CuPt2Co in R-3m by PET-OMat-S (machine-learned potential) => volume 13.8 Å³ per atom
nichromite (Cr2NiO4), +4.5% biaxial strain in the (001) plane by PBEsol => volume 10.2 Å³ per atom; vs measured: unstrained Cr2NiO4 (Fd-3m): volume = 10.24 Å³/atom (302 K, diffraction)
AgLaO3 in Pm-3m by PBEsol => volume 13.1 Å³ per atom
Al2Mo in Cmmm by PBE => volume 15.3 Å³ per atom